Computed values

D03 Fe3Ni (at 3 GPa) was studied in DFT (r2SCAN), where its net magnetic moment μ equals 2.3 Bohr magnetons per atom.
Within DFT (PBEsol), MgCr2O4 (space group Fd-3m) (-1.6% uniaxial strain along [111]) (remark: not the ground state) is found to have a net magnetic moment μ of 0.9 Bohr magnetons per atom.
Within DFT (PBEsol), PVO4 (space group Cmmm) (remark: not the ground state) is found to have a net magnetic moment μ of 0.2 Bohr magnetons per atom.
NaLiTiCoO4 (space group Cm) (+1.5% shear strain between [001] and [010]) was studied in DFT (PBE) (remark: doubtful), where its net magnetic moment μ equals 0.4 Bohr magnetons per atom.
As measured, Ni3Fe (Pm-3m) has a saturation moment per atom of 1.183 μB (magnetic induction). Ni3Fe (space group I4/mmm) was studied in DFT (PBEsol), where its net magnetic moment μ equals 1.1 Bohr magnetons per atom.
Within DFT (PBE), NaVO2S (space group P4/mmm) (on the lattice of NaTaO2S) is found to have a net magnetic moment μ of 0.0 Bohr magnetons per atom.
HfVN2F2 (space group Pm) (+2.25% shear strain between [100] and [010]) was studied in RPBE, where its net magnetic moment μ equals 0.2 Bohr magnetons per atom.
CoCu2 (space group I4/mmm) (+2% biaxial strain in the (110) plane) was studied in WC, where its net magnetic moment μ equals 0.5 Bohr magnetons per atom.
CoAuC2 (space group Amm2) (on the lattice of CoCuC2) was studied in DFT (PBE), where its net magnetic moment μ equals 0.2 Bohr magnetons per atom.
TaCo (space group P-6m2) was studied in rSCAN, where its net magnetic moment μ equals 0.6 Bohr magnetons per atom.
Cu3CoN (space group R3m) (on the lattice of Ni3CoN) was studied in DFT (PBEsol), where its net magnetic moment μ equals 0.1 Bohr magnetons per atom.
Ru2Ir2Co (space group R3m) was studied in DFT (r2SCAN), where its net magnetic moment μ equals 0.4 Bohr magnetons per atom.
Ti2VS4Se2 (space group P3m1) (-3% biaxial strain in the (0001) plane, other dimensions held) was studied in DFT-LDA, where its net magnetic moment μ equals 0.0 Bohr magnetons per atom.
Within DFT (PBEsol), MnPtAgGe (space group F-43m) is found to have a net magnetic moment μ of 1.0 Bohr magnetons per atom.
Cu2NiSe3 (space group P-6m2) (at 4.5 GPa) was studied in DFT (r2SCAN) (remark: doubtful), where its net magnetic moment μ equals 0.2 Bohr magnetons per atom.
PbFe2SnO6 (space group P4/mmm) (at 1.5 GPa) was studied in DFT (PBEsol), where its net magnetic moment μ equals 0.7 Bohr magnetons per atom.
CsK7Fe2O6 (space group C2/m) was studied in DFT (r2SCAN), where its net magnetic moment μ equals 0.5 Bohr magnetons per atom.
CoF2 (space group P42/mnm) was studied in r2SCAN0, where its net magnetic moment μ equals 0.0 Bohr magnetons per atom.
Within DFT (PBEsol), Sr3Ru2O7 (bilayer strontium ruthenate) (space group I4/mmm) (-1.5% uniaxial strain along [110]) (remark: doubtful) is found to have a net magnetic moment μ of 0.2 Bohr magnetons per atom.
MnSe (manganese selenide) (space group P63/mmc) (on the lattice of MnTe) was studied in DFT (PBEsol), where its net magnetic moment μ equals 2.3 Bohr magnetons per atom.
Within PBE+U, SrFe2P2O8 (space group R-3) is found to have a net magnetic moment μ of 0.6 Bohr magnetons per atom.
WVS2Se2 (space group P3m1) was studied in DFT-LDA, where its net magnetic moment μ equals 0.1 Bohr magnetons per atom.
TaCrMoC3 (space group P3m1) (+2% biaxial strain in the (0001) plane, other dimensions held) was studied in DFT (PBE), where its net magnetic moment μ equals 0.3 Bohr magnetons per atom.
Cu2HfVO4 (space group P4/mmm) was studied in WC, where its net magnetic moment μ equals 0.3 Bohr magnetons per atom.
V2S5 (vanadium pentasulfide) (space group Cmmm) (started as Cmmm) was studied in DFT-LDA, where its net magnetic moment μ equals 0.1 Bohr magnetons per atom.
Cr2SbTe (space group P-6m2) (+2.4% biaxial strain in the (0001) plane) was studied in DFT (PBEsol), where its net magnetic moment μ equals 1.5 Bohr magnetons per atom.
Co3Cu (space group P4/mmm) was studied in vdW-DF-cx, where its net magnetic moment μ equals 1.1 Bohr magnetons per atom.
Within DFT (r2SCAN), FePb2TaSe6 (space group Fm-3m) is found to have a net magnetic moment μ of 0.5 Bohr magnetons per atom.
Within DFT (PBEsol), BaCrO2 (space group P4/mmm) (-1% biaxial strain in the (001) plane) is found to have a net magnetic moment μ of 0.0 Bohr magnetons per atom.
Within DFT (PBEsol), Ti3VO8 (space group P-4m2) is found to have a net magnetic moment μ of 0.1 Bohr magnetons per atom.
SrPbNd4O8 (space group Amm2) (+3% biaxial strain in the (010) plane, other dimensions held) was studied in hybrid DFT (HSE06), where its net magnetic moment μ equals 0.9 Bohr magnetons per atom.
MnSn2 (manganese distannide) (space group I4/mcm) (-2.25% biaxial strain in the (100) plane) was studied in DFT (PBEsol), where its net magnetic moment μ equals 0.6 Bohr magnetons per atom.